| compound | space group | case | method | calculated energy gap [eV] | expt. |
|---|---|---|---|---|---|
| Gd1 S3 Sc1 | No. 62 | structure from r2SCAN relaxation | HISS | 3.25 | band gap = 2.1 eV (optical band gap) |